First-principles data

crystal, space group, case, method, remark, mean atomic volume [Å³/atom], measured
Nb2MoO8, Cmm2, -3.6% uniaxial strain along [010], WC, -, 13.7, -
monoclinic C2H6Se6, P2_1/c, -, rVV10, -, 18.4, -
monoclinic GeSe3, P2_1/m, -, rev-vdW-DF2, -, 24.7, -
triclinic Mg2MnN3, P-1, under uniaxial strain of -3% in the [001] direction, DFT (PBEsol), -, 11.7, -
monoclinic C6Br6, P2_1/c, -, r²SCAN+D3(BJ), -, 21.7, -
tetragonal SnC9Si2, P-4m2, under uniaxial strain of +3.6% in the [110] direction, DFT (PBEsol), -, 8.7, -
BaSrGeS4, P21/m, -, r2SCAN meta-GGA, -, 26.8, -
cubic Ag7Cd, Fm-3m, -, DFT (PBEsol), -, 17.0, -
monoclinic Si3GeC4, Cm, "Cm ordering, 33% unlike pairs", HSE06 hybrid DFT, -, 10.7, -
hexagonal ScSb, P6_3/mmc, starting prototype: NiAs, r²SCAN+D3(BJ)-ATM+SOC, -, 25.6, ScSb (Fm-3m): volume = 25.14 Å³/atom (diffraction)
A15 Nb3Ge, Pm-3n, -, DFT (PBEsol), -, 16.6, volume = 17.25 Å³/atom (diffraction)
monoclinic Y2FeMoCSi2, Cm, -, r²SCAN+rVV10, -, 16.4, -
monoclinic Te2O2SeS, Pm, +1% biaxial strain parallel to (001), SevenNet-l3i5+D3(BJ) (machine-learned potential), doubtful: it relaxed to a cell whose proportions differ from the given one's by over 8%, 18.0, -
orthorhombic Ga3AlPBi3, Pmm2, -, DFT (PBEsol), -, 28.5, -
AgCuCl6, R-3, -, DFT (PBEsol), -, 21.7, -
monoclinic Hf6C3N, C2, -, r2SCAN meta-GGA, -, 14.7, -
B2 IrAl, Pm-3m, -, HSE06 hybrid DFT, -, 13.3, -
4H-SnS2, P63mc, -2% uniaxial strain along [11-20], MACE-MPA-0+D3(BJ) (machine-learned potential), -, 22.0, -
orthorhombic Ag2HgGeO4, Fmm2, -, MACE-MPA-0 (machine-learned potential), -, 16.1, -
Fe2AlB2 MAB phase, -, under uniaxial strain of +2.4% in the [100] direction, CHGNet 0.3.0 (machine-learned potential), -, 9.2, unstrained Fe2AlB2 (Cmmm): volume = 9.28 Å³/atom (diffraction)
hexagonal MnFe6Ge6, P6/mmm, under uniaxial strain of -2% in the [11-20] direction, r2SCAN meta-GGA, -, 13.4, -
tetragonal Rh4Ir2In2BC, I4/mmm, -, PET-OMat-S (machine-learned potential), -, 14.2, -
trigonal CoAgAl, P3m1, -, DFT (PBEsol), -, 14.2, -
tetragonal InPbTeF, P4/nmm, -, DFT (PBEsol), -, 24.8, -